Simulation summary

compound & symmetry & system & functional & remark & result & experiment \\
\hline
CoPdHf$_{2}$Si$_{4}$ & Pm, #6 & at p = 3 GPa & CHGNet 0.3.0 (machine-learned potential) & - & volume per atom 15.2 Å3/atom & - \\
SnSb$_{2}$Te$_{4}$ & - & ultrathin sheet, biaxially strained in plane by +0.75% & HSE06@PBE & - & ionisation energy 5.12 eV & - \\
zinc blende GaSb & - & - & PBE+D3(BJ) & - & Voigt–Reuss–Hill shear modulus 30.40 GPa; Hill-averaged Young's modulus 76.07 GPa; elastic tensor component C$_{11}$ 79.13 GPa; elastic tensor component C$_{12}$ 36.86 GPa; elastic tensor component C$_{44}$ 38.79 GPa; polycrystalline Poisson's ratio ν (Hill average) 0.251 & shear modulus 34.2 GPa (isotropic average of measured elastic constants), Young's modulus 88 GPa (zincblende, isotropic polycrystal average), C11 88.34 GPa (cubic), C12 40.4 GPa (ZnS type, single crystal, adiabatic), C44 43.3 GPa (single crystal, 298 K, adiabatic), Poisson's ratio 0.248 (isotropic average of measured elastic constants) \\
Sn$_{2}$TeO$_{5}$ & C2/c, #15 & - & GGA-PBE & - & directionally averaged hole effective mass (harmonic mean) 0.962 m₀ & - \\
MnCuKN$_{2}$ & P-4m2, #115 & - & SevenNet-0 (machine-learned potential) & - & Voigt–Reuss–Hill shear modulus 17.15 GPa; Hill-averaged Young's modulus 47.29 GPa; elastic tensor component C$_{11}$ 142.1 GPa; elastic tensor component C$_{12}$ 52.72 GPa; elastic tensor component C$_{13}$ 30.17 GPa; elastic tensor component C$_{33}$ 93.52 GPa & - \\
NiRuMo$_{6}$ & Pm-3, #200 & under uniaxial strain of -3% in the [001] direction & GGA-PBEsol & - & near-Fermi-level density of states (DOS, window half-width ≈ 0.2 eV) 1.251 states/eV per atom; elastic strain energy 18.81 meV atom⁻¹; σ (uniaxial, tension positive) -14.01 GPa & - \\
Sc3In2N5 & I4/mmm & +3% biaxial strain in the (001) plane & GGA-PBEsol & - & relative change in the (001) interplanar spacing -2.175 % & - \\
BiInCu$_{6}$ & Pmm2, #25 & -1.5% (001) biaxial strain & DFT-LDA & - & volume per atom 14.0 Å3/atom & - \\
NiIr$_{2}$CoSi$_{4}$ & Pm, #6 & at p = 8 GPa & GGA-PBE & - & near-Fermi-level density of states (DOS, window half-width ≈ 0.2 eV) 0.314 states/eV per atom & - \\
Co$_{4}$GeSi$_{3}$ & P2$_{1}$, #4 & at p = 10 GPa & r²SCAN & - & volume per atom 10.5 Å3/atom & - \\
Ga$_{2}$La & P6/mmm, #191 & constrained to the YGa$_{2}$ lattice & GGA-PBEsol & doubtful & θ$_{D}$ from elastic constants 363.4 K & - \\
Co$_{3}$Ta$_{3}$Ge$_{2}$Si & P-6, #174 & - & DFT-LDA & - & near-Fermi-level density of states (DOS, window half-width ≈ 0.2 eV) 0.789 states/eV per atom & - \\
YAlO$_{3}$ & P3m1, #156 & - & SevenNet-0 (machine-learned potential) & - & Voigt–Reuss–Hill shear modulus 34.42 GPa; Hill-averaged Young's modulus 86.60 GPa; elastic tensor component C$_{11}$ 218.6 GPa; elastic tensor component C$_{12}$ 95.64 GPa; elastic tensor component C$_{13}$ 27.64 GPa; elastic tensor component C$_{33}$ 33.67 GPa & - \\
RuPd$_{3}$ & Pm-3m, #221 & - & GGA-PBE & - & lowest zone-center optical phonon frequency (negative if imaginary) 151.1 cm-1 & - \\
PbGe$_{2}$SiO$_{8}$ & Pmmm, #47 & - & SevenNet-l3i5 (machine-learned potential) & - & lowest zone-center optical phonon frequency (negative if imaginary) -56.80 cm-1 & - \\
half-Heusler NiTiGe & - & - & SevenNet-0+D3(BJ) (machine-learned potential) & without LO-TO splitting & highest optical phonon frequency at Γ 232 cm-1 & - \\
TaSn2Se6 & P-3m1 & +3% biaxial strain in the (0001) plane & PBE+D3(BJ) & - & volume per atom 25.0 Å3/atom & - \\
InNiCo & P3m1, #156 & biaxially strained by +3% in the (0001) plane, cell otherwise fixed & GGA-PBEsol & - & nearest-neighbor distance averaged over all atoms 2.546 Å; minimum first-shell distance around Co 2.515 Å; longest center-to-vertex distance in the Co coordination polyhedron 3.073 Å & - \\
VNbO$_{5}$ & Cm, #8 & - & GGA-PBEsol & - & lattice parameter a 12.28 Å; cell length b 3.699 Å; unit-cell edge length c 3.999 Å; mass density 4.093 g/cm³; nearest-neighbor distance averaged over all atoms 1.765 Å; ∠(a, c) of the conventional cell 90.80 ° & - \\
Sn$_{2}$WZrSe$_{4}$S$_{4}$ & C2/m, #12 & biaxially strained by +1.5% in the (100) plane, cell otherwise fixed & r²SCAN & - & elastic strain energy 2.892 meV atom⁻¹; mean in-plane stress σ$_{∥}$ (positive = tensile) 1.293 GPa & - \\
perovskite FeSrO$_{3}$ & - & - & GGA-PBEsol & - & bulk elastic modulus 171 GPa & bulk modulus 146 GPa \\
Ta$_{2}$As$_{3}$ & Pnma, #62 & - & GGA-PBEsol & - & mass density 11.10 g/cm³; nearest-neighbor distance averaged over all atoms 2.610 Å; lattice parameter a 9.997 Å; cell length b 3.454 Å; unit-cell edge length c 10.17 Å; average distance from the As site to its first coordination shell 2.651 Å & - \\
In$_{2}$AuPtGe$_{2}$ & R-3m, #166 & +1.6% strain along [11-20], no Poisson relaxation & SevenNet-l3i5 (machine-learned potential) & - & elastic strain energy 1.497 meV atom⁻¹; σ (uniaxial, tension positive) 1.327 GPa & - \\
TiZr$_{2}$HfSi$_{4}$ & Pm, #6 & +1.6% (100) biaxial strain & GGA-PBEsol & - & near-Fermi-level density of states (DOS, window half-width ≈ 0.2 eV) 0.267 states/eV per atom; elastic strain energy 7.772 meV atom⁻¹; mean in-plane stress σ$_{∥}$ (positive = tensile) 4.888 GPa & - \\
AlRbSiO$_{4}$ & P6$_{3}$, #173 & - & GGA-PBEsol & - & volume per atom 15.1 Å3/atom & - \\
wurtzite CdS & P6$_{3}$mc, #186 & +0.8% (0001) biaxial strain & GGA-PBE & - & lattice parameter a 4.234 Å; unit-cell edge length c 6.789 Å; mass density 4.553 g/cm³; nearest-neighbor distance averaged over all atoms 2.577 Å; minimum first-shell distance around Cd 2.577 Å; longest center-to-vertex distance in the Cd coordination polyhedron 2.578 Å & unstrained CdS (P63mc): density 4824 kg/m³; unstrained CdS (wurtzite, P63mc): a = 4.137, c = 6.717 Å \\
In$_{2}$SeS & P-3m1, #164 & - & PBE+D3(BJ) & doubtful & total (electronic + ionic) dielectric constant 10.6 & - \\
Cu3N & Pm-3m & -3.6% uniaxial strain along [001], other dimensions held & HSE & - & computed minimum direct band gap 1.445 eV & Cu3N (cubic anti-ReO3, Pm-3m): smallest direct gap 1.68 eV (film, 300 K, FTIR transmission and reflection) \\
Nb$_{2}$Se$_{5}$ & Pmmn, #59 & - & GGA-PBEsol & - & near-Fermi-level density of states (DOS, window half-width ≈ 0.4 eV) 0.335 states/eV per atom; Voigt–Reuss–Hill shear modulus 5.58 GPa; Hill-averaged Young's modulus 15.70 GPa; polycrystalline Poisson's ratio ν (Hill average) 0.406; aggregate compressional wave velocity V$_{P}$ 2.731 km s⁻¹; aggregate shear-wave velocity V$_{S}$ 1.087 km s⁻¹ & - \\
SiO2 & P6422 & -0.8% biaxial strain in the (0001) plane & non-SCC DFTB (tight binding) & without LO-TO splitting & highest optical phonon frequency at Γ 1218 cm-1 & unstrained SiO2 (rutile (stishovite), P42/mnm): highest zone-centre phonon 967 cm⁻¹ (Raman scattering) \\
fluorite-type CoSi$_{2}$ & Fm-3m, #225 & - & PET-OMat-S (machine-learned potential) & - & volume per atom 12.8 Å3/atom & volume 12.87 Å³/atom (diffraction) \\
WSe3 & P21/c & - & GGA-PBEsol & - & lowest zone-center optical phonon frequency (negative if imaginary) 32.89 cm-1 & - \\